DFT results

Y2TcRuBeB3 (Pc); DFT-r2SCAN; volume per atom: 13 Å³ per atom
SiB2O5 (P3121); DFT-r2SCAN; volume per atom: 11 Å³ per atom
CaCuP (P63/mmc); r2SCAN+rVV10; volume per atom: 18 Å³ per atom
inverse perovskite Sc3InN; DFT-r2SCAN; volume per atom: 18 Å³ per atom [experimental value: volume = 17.60 Å³/atom (diffraction)]
CaPbCu2SnTe4 (P1); r2SCAN+rVV10; volume per atom: 29 Å³ per atom
Al3AsS3 (P63mc); r2SCAN+rVV10; volume per atom: 22 Å³ per atom
Ag2Be6ScAlO10 (P-3m1); DFT-r2SCAN; volume per atom: 9 Å³ per atom
Th3Sn2S3 (I4/mmm); r2SCAN+rVV10; volume per atom: 24 Å³ per atom
ZnGaAsS (R3m); r2SCAN+rVV10; volume per atom: 21 Å³ per atom
HfTa9Nb2C6 (Cm); DFT-r2SCAN; volume per atom: 14 Å³ per atom
Nb2VMoSe6 (P6322); DFT-r2SCAN; volume per atom: 20 Å³ per atom
BaMn2As2 (barium manganese arsenide) (I4/mmm); DFT-r2SCAN; volume per atom: 23 Å³ per atom